LDA run on tetragonal TiTaRu2 (space group P4/mmm) finished: cell volume per atom = 14 Å^3/atom
PET-OMAD-S (machine-learned potential) run on β-beryllium monoxide finished: cell volume per atom = 7 Å^3/atom; vs expt.: volume 6.97 Å³/atom (diffraction)
PBEsol run on NaCl-type calcium monoselenide, +1% (001) biaxial strain finished: cell volume per atom = 26 Å^3/atom
LDA run on tetragonal NbAl2Ir (space group P4/mmm) finished: cell volume per atom = 15 Å^3/atom